## monoclinic hexaindium heptasulfide (P21/m, #11)
r2SCAN+D4 results
unit-cell parameter a: 9.122 angstrom
b-axis lattice constant: 3.891 angstrom
unit-cell edge length c: 17.254 angstrom
unit-cell angle β: 101.86 deg
measured: a = 9.09, b = 3.887 Å (crystal structure determination, on the paper's own axes)

## L21 Pd2MnSn
r2SCANh results
E_form: -0.62 eV/atom

## orthorhombic iridium(III) sulfide (Pbcn, #60)
PBE+D3 results
unit-cell parameter a: 8.448 angstrom
b-axis lattice constant: 6.009 angstrom
unit-cell edge length c: 6.134 angstrom

## tetragonal strontium carbide
r2SCAN+rVV10 results
average volume per atom: 18.8 A^3/atom
measured: volume 19.09 Å³/atom (diffraction)

## hexagonal palladium silicide
r2SCAN+D4 results
unit-cell parameter a: 6.450 angstrom
unit-cell edge length c: 3.492 angstrom
measured: a = 6.528, c = 3.437 Å (Fe2P type (C22), Si-rich limit)

## PbAlO(BO3) (Pnma)
AM05 results
unit-cell parameter a: 7.103 angstrom
b-axis lattice constant: 5.774 angstrom
unit-cell edge length c: 8.022 angstrom
measured: a = 6.921, b = 5.713, c = 8.021 Å (295 K, powder neutron diffraction, on the paper's own axes)

## Mg2Si (Fm-3m)
r2SCAN+rVV10 results
E_form: -0.20 eV/atom
measured: formation enthalpy -67 kJ/mol, or -0.23 eV/atom

## delafossite cuprous chromite
PBE0 results
remark: without LO-TO splitting
ω_max(Γ): 717 cm⁻¹
measured: highest zone-centre phonon 703 cm⁻¹ (3-layer polytype, powder, Raman)

## A15 V3Ge
DFT (PBE) results
E_form: -0.33 eV/atom
measured: formation enthalpy -141.2 kJ/mol, or -0.3659 eV/atom (cubic, 298 K)

## Zr3Al (Pm-3m)
HSEsol results
unit-cell parameter a: 4.334 angstrom
measured: a = 4.381 Å (L1_2)

## hexagonal B2 Co3 Y1 (P6/mmm, #191)
B3LYP results
average volume per atom: 11.2 A^3/atom
measured: volume 11.01 Å³/atom (diffraction)

## B1 sodium iodide
AM05 results
calculated band gap: 3.62 eV
measured: band gap 5.9 eV (300 K, Tl-activated scintillator)